compound	symmetry	case	theory	remark	volume per atom [Å^3/atom]	measured
CO2 (carbon dioxide)	Fd-3m	-	PET-OMat-S (machine-learned potential)	-	10.6	CO2 (Pa-3): volume 14.82 Å³/atom (150 K, diffraction)
t-hafnium oxide	-	uniaxially strained by -1.2% along [001]	PBEsol	-	10.8	unstrained HfO2 (P21/c): volume 11.53 Å³/atom (diffraction)
ScGa3Al2N6	Cm	-	PET-OMat-S (machine-learned potential)	-	11.8	-
InBNP	P-6m2	-	optB86b-vdW	-	17.2	-
ScInGa2O6	P-3m1	(0001) biaxial strain, ε = +2%	PBEsol	-	11.5	-
Al (aluminum)	-	-	r2SCAN	-	15.9	volume 16.60 Å³/atom (diffraction)
HfZrN2	P4/mmm	(001) biaxial strain, ε = -2%	PET-MAD-S 1.6 (machine-learned potential)	-	11.5	-
GeSi2N4	Imma	uniaxially strained by +1.2% along [100]	GFN1-xTB (tight binding)	-	9.5	-
tetragonal perovskite lead titanate	-	uniaxially strained by +1.6% along [001]	SCAN	doubtful: it relaxed to a cell whose proportions differ from the given one's by over 8%	12.8	unstrained PbTiO3 (P4mm): volume 12.68 Å³/atom (298 K, diffraction)
LaFeO3 (lanthanum ferrite)	P3m1	-	PBEsol	-	13.2	LaFeO3 (Pnma): volume 12.10 Å³/atom (50 K, diffraction)
SnSe2O6	Pa-3	+0.75% uniaxial strain along [001]	r2SCAN	-	15.5	-
LiBSe2	P3m1	-	SevenNet-l3i5 (machine-learned potential)	-	18.2	-
GeTiO4	P-6m2	-	LDA+U	-	22.7	-
MnVO4	Cmcm	uniaxially strained by +3% along [100]	LDA	-	10.5	-
ZnTe (zinc telluride)	P63mc	uniaxially strained by +0.5% along [0001]	PET-MAD-S 1.6 (machine-learned potential)	-	28.6	unstrained ZnTe (F-43m): volume 28.08 Å³/atom (diffraction)
cassiterite (tin dioxide)	-	(110) biaxial strain, ε = +0.75%	r2SCAN	-	12.3	unstrained SnO2 (P42/mnm): volume 11.97 Å³/atom (diffraction)
RbN3 (rubidium azide)	P4/mmm	-	PBEsol	-	19.2	-
ThGa12	Fm-3m	-	AM05	-	21.8	-
SiSn	I-4m2	P = 2 GPa	LAK	-	21.5	-
Ba2ZrPbO6	I4/m	-	PET-OMAD-S (machine-learned potential)	-	15.1	-
B20 CoSi	P213	-	PBE	-	10.9	-
SnPbGe2Si16	Pm	+1.5% biaxial strain in the (001) plane	GFN1-xTB (tight binding)	-	23.9	-
Ga4NPAs2	P-42m	-	PET-OMat-S (machine-learned potential)	-	19.6	-
MnPdPtNi	Pmmm	-	PBE	-	13.9	-
Ba2Ag2CSe	P-6m2	at 1 GPa	PBEsol	-	23.9	-
V3Se4	C2/m	no spin	PBEsol	-	16.7	V3Se4 (C2/m): volume 18.24 Å³/atom (diffraction)
KBiHf2O6	Amm2	-	PBEsol	-	13.9	-
sidorenkite (Na3MnCPO7)	-	uniaxially strained by +0.8% along [010]	MACE-MPA-0 (machine-learned potential)	-	12.6	unstrained Na3MnCPO7 (P21/m): volume 12.01 Å³/atom (300 K, diffraction)
TiHfCN	P4/mmm	(100) biaxial strain, ε = -1.6%	PBE	-	11.0	-
Li2VNbS6	R3	-	SevenNet-l3i5 (machine-learned potential)	-	18.6	-
NbZr3O8	P-4m2	-	PET-OMAD-S (machine-learned potential)	-	10.9	-
SrSc2ZrO6	R32	-	MACE-MPA-0 (machine-learned potential)	-	13.0	-